{"formula": "Bi1 O6 Sn2 Ta1", "sg": "#25", "xc": "rev-vdW-DF2", "average volume per atom [Å3/atom]": 17}
{"formula": "B1 LaN", "experiment": "volume = 18.62 Å³/atom (diffraction)", "xc": "PBEsol", "average volume per atom [Å3/atom]": 18}
{"formula": "Bi1 Sb1 Te3", "sg": "#160", "case": "R3m configuration, 33% heteroatomic pairs", "xc": "PET-OMat-S+D3(BJ) (machine-learned potential)", "average volume per atom [Å3/atom]": 33}
{"formula": "ordered Mg0.5Zn0.5SiO3", "sg": "#146", "case": "uniaxial [11-20] strain of -1.2%", "xc": "r2SCAN", "average volume per atom [Å3/atom]": 9}
{"formula": "Ca2 Co1 O9 Te3", "sg": "#2", "xc": "PBE+U", "average volume per atom [Å3/atom]": 16}
{"formula": "Al1 As1 Ti1", "sg": "#43", "case": "+1.2% isotropic strain within the (001) plane", "xc": "PET-MAD-S 1.6 (machine-learned potential)", "average volume per atom [Å3/atom]": 16}
{"formula": "CdZn4Se5", "sg": "I-4m2", "case": "-1% biaxial strain in the (100) plane", "xc": "PBEsol", "average volume per atom [Å3/atom]": 23}
{"formula": "ideal beta-cristobalite SiO2", "case": "at 1.5 GPa", "experiment": "SiO2 (Fd-3m) at ambient pressure: volume = 15.04 Å³/atom (diffraction)", "xc": "WC", "average volume per atom [Å3/atom]": 17}
{"formula": "KSb2", "sg": "C2/m", "xc": "PBEsol", "average volume per atom [Å3/atom]": 36}
{"formula": "ordered Hf1.5Ti1.5N2O3", "sg": "#8", "case": "-1.2% isotropic strain within the (001) plane", "xc": "PBEsol", "average volume per atom [Å3/atom]": 12}
{"formula": "Pb1 Se2 Zn1", "sg": "#166", "xc": "PET-MAD-S 1.6 (machine-learned potential)", "average volume per atom [Å3/atom]": 24}
{"formula": "As1 Ga6 P5", "sg": "#115", "xc": "PBEsol", "average volume per atom [Å3/atom]": 20}
{"formula": "Au4 Cd1 K2 S4", "sg": "#72", "case": "+0.5% isotropic strain within the (010) plane", "experiment": "unstrained Au4 Cd1 K2 S4 (Ibam): volume = 24.60 Å³/atom (diffraction)", "xc": "PET-MAD-S 1.6 (machine-learned potential)", "average volume per atom [Å3/atom]": 25}
{"formula": "MoWRu4Co2", "sg": "P-6m2", "case": "-1% biaxial strain in the (0001) plane", "xc": "PET-OMat-S (machine-learned potential)", "average volume per atom [Å3/atom]": 14}
{"formula": "Li1 N1 Pb1", "sg": "#131", "case": "at 6 GPa", "xc": "PET-MAD-S 1.6 (machine-learned potential)", "average volume per atom [Å3/atom]": 16}
{"formula": "I3 P1", "sg": "#148", "case": "uniaxial [1-100] strain of -0.5%", "xc": "MACE-MPA-0+D3(BJ) (machine-learned potential)", "remark": "doubtful: it relaxed to a cell whose proportions differ from the given one's by over 8%", "average volume per atom [Å3/atom]": 33}
{"formula": "rutile TiO2", "case": "at 12 GPa", "experiment": "TiO2 (P42/mnm) at ambient pressure: volume = 10.38 Å³/atom (diffraction)", "xc": "Buckingham (force field)", "average volume per atom [Å3/atom]": 10}
{"formula": "Br1 N1 Zn2", "sg": "#62", "case": "-2.4% isotropic strain within the (100) plane", "xc": "MACE-MPA-0+D3(BJ) (machine-learned potential)", "average volume per atom [Å3/atom]": 18}
{"formula": "CoAuSi2", "sg": "Pmn21", "xc": "MACE-MPA-0 (machine-learned potential)", "average volume per atom [Å3/atom]": 14}
{"formula": "gamma-CuI", "sg": "#216", "case": "+1% isotropic strain within the (111) plane", "experiment": "unstrained CuI (F-43m): volume = 29.08 Å³/atom (diffraction)", "xc": "PET-MAD-S 1.6 (machine-learned potential)", "average volume per atom [Å3/atom]": 27}
{"formula": "Cs2 Te1", "sg": "#194", "xc": "PBE", "average volume per atom [Å3/atom]": 51}
{"formula": "Ge1 Hf1 N2", "sg": "#123", "xc": "SevenNet-0 (machine-learned potential)", "average volume per atom [Å3/atom]": 12}
{"formula": "SiGe5N8", "sg": "Pm", "xc": "PBE", "average volume per atom [Å3/atom]": 12}
{"formula": "In7AlN8", "sg": "Pm", "case": "-1% biaxial strain in the (001) plane", "xc": "PET-OMAD-S (machine-learned potential)", "average volume per atom [Å3/atom]": 15}